Within PBE+D3(BJ), cinnabar (HgS) [P3221] (remark: without LO-TO splitting) is found to have a maximum zone-center phonon frequency (no LO-TO splitting) of 322 1/cm. Measurements on it find a highest zone-centre phonon of 347.6 cm⁻¹ (cinnabar, powder, Raman spectroscopy). Within PET-MAD-S 1.6 (machine-learned potential), B2 NiAl (remark: without LO-TO splitting) is found to have a maximum zone-center phonon frequency (no LO-TO splitting) of 304 1/cm. Within PET-OMAD-S+D3(BJ) (machine-learned potential), Bi2Te2ClI [P3m1] (remark: without LO-TO splitting) is found to have a maximum zone-center phonon frequency (no LO-TO splitting) of 182 1/cm. Within PBEsol, ordered Sc$_{0.5}$Al$_{0.5}$N [P4/mmm] ([100]–[001] shear strain: +1.5%) (remark: without LO-TO splitting) is found to have a maximum zone-center phonon frequency (no LO-TO splitting) of 630 1/cm.